DFT results

In experiments on BN (hexagonal (layered), P63/mmc), the smallest direct gap is 6.42 eV (film, 300 K, photocurrent excitation spectroscopy).
Q: What does r²SCAN give for the (11-20) w-boron nitride surface (d_slab = 8.9 Å)?
A: The calculated minimum direct energy gap is 4.877 eV.

Q: What does PBE+D3(BJ) give for an ultrathin sheet of trigonal ordered InSe0.5S0.5 (P3m1, no. 156) (3-layer stack) (remark: doubtful)?
A: The electron affinity (EA) is 5.0 eV.

Task: estimate the HSE06 result for the (11-20) rhombohedral ordered Cd0.5Zn0.5S surface (R3m, no. 160) (d_slab = 3.9 Å).
Answer: electron affinity (EA) 3.2 eV

Task: estimate the PBE result for triclinic Sr5Sb3O12 (P-1, no. 2).
Answer: cell volume per atom 15 Å³/atom

Task: estimate the r²SCAN result for RuB2 (Pmmn).
Answer: ΔHf -0.3 eV per atom

Task: estimate the PBE result for the Ga_Si defect in alpha-molybdenum disilicide (1/18 substitution).
Answer: a 3.219 angstrom, lattice parameter c 7.925 angstrom, mean dopant–neighbour distance over the 10 closest atoms 2.660 angstrom and relative change in volume per atom 0.750 %

Task: estimate the r²SCAN result for the Mo_Hf defect in C15 Zn2Hf (Fd-3m, no. 227) (1/8 substitution).
Answer: substitution energy 0.3 eV

Task: estimate the LAK result for VSn3O8 (Immm).
Answer: net spin moment 0.1 μ_B/atom

Q: What does PET-OMat-S (machine-learned potential) give for the V_N⁰ defect in chalcopyrite magnesium silicon nitride (I-42d, no. 122) (32-atom supercell, referenced to the pure elements)?
A: The formation enthalpy is 4.4 eV.

Q: What does r²SCAN give for monoclinic molybdenum ditelluride?
A: The density of states N(E) averaged over approximately EF ± 0.4 eV is 0.325 states/eV per atom.

Q: What does SCAN give for the V_Ge⁰ defect (next to 1 Ge and 3 Si) in hexagonal ordered Ge0.75Si0.25 (P6_3mc, no. 186) (32-atom host supercell)?
A: The calculated energy gap between occupied and unoccupied states is 0.000 eV.

Q: What does PBE give for the (010) surface of GeSiO4 (Cmmm) (9.3 Å film)?
A: The avg. NN distance rNN is 1.814 angstrom, the slab thickness between the outermost nuclei is 8.504 angstrom and the minimum distance between any two atoms is 1.712 angstrom.

Q: What does HSE03 give for monoclinic ordered SnS1.5Se0.5 (Pm, no. 6)?
A: The calculated band gap is 1.2 eV.

Task: estimate the PBE+D3(BJ) result for a sheet of As2Se3 (P21/c) (1 layer).
Answer: avg. NN distance rNN 2.416 angstrom, geometric thickness (center to center of the outermost atoms) 2.962 angstrom, a 4.193 angstrom and lattice parameter b 12.06 angstrom

Q: What does PBEsol give for an ultrathin sheet of ordered InTe0.5Se0.375S0.125 (remark: doubtful: the cell and its end members may not have kept one structure)?
A: The E_mix (reference: In2TeSe and In2TeS sheets of the same type) is -0.358 meV/atom.

Task: estimate the HSE06@PBE result for a (110) slab of gallium arsenide (GaAs) (around 10 Å in thickness).
Answer: calculated minimum direct energy gap 1.768 eV

Task: estimate the PBEsol result for monoclinic WNb3O8 (C2/m, no. 12).
Answer: cell volume per atom 11 Å³/atom

Task: estimate the PBE+D3(BJ) result for an ultrathin sheet of monoclinic SnHfZr2Te8 (P2/m, no. 10) (2-layer stack).
Answer: density of states N(E) averaged over approximately EF ± 0.2 eV 0.329 states/eV per atom

Task: estimate the PBE+U result for rhombohedral ordered LiTa0.5Nb0.5O3 (R3, no. 146).
Answer: calculated largest spacing between adjacent energy levels near the Fermi level 3.435 eV and calculated energy gap between occupied and unoccupied states 3.435 eV

Task: estimate the HSE06@PBE result for β-germanium nitride (P6_3/m, no. 176).
Answer: calculated largest spacing between adjacent energy levels near the Fermi level 3.641 eV and calculated energy gap between occupied and unoccupied states 3.641 eV

Q: What does MACE-MPA-0 (machine-learned potential) give for tetragonal ordered Sn0.5Ge0.5PbSe2 (P4/mmm, no. 123) (remark: doubtful: the cell and its end members may not have kept one structure)?
A: The ΔE_mix vs. Pm-3m SnPb3Se4 and Pm-3m SnGe3Se4 is 34.74 meV/atom.

Q: What does PBEsol give for the (100) orthorhombic lanthanum indate surface (d_slab = 5.9 Å)?
A: The avg. NN distance rNN is 2.135 angstrom, the slab thickness between the outermost nuclei is 4.785 angstrom and the minimum distance between any two atoms is 2.061 angstrom.

Task: estimate the LDA result for an ultrathin sheet of trigonal ordered GaTe0.5Se0.5 (P3m1, no. 156) (3-layer stack) (remark: doubtful).
Answer: ionisation energy 4.7 eV

Task: estimate the PBEsol result for the (010) orthorhombic PtHfSi2 surface (Pmc2_1, no. 26) (d_slab = 20.4 Å).
Answer: density of states N(E) averaged over approximately EF ± 0.2 eV 0.541 states/eV per atom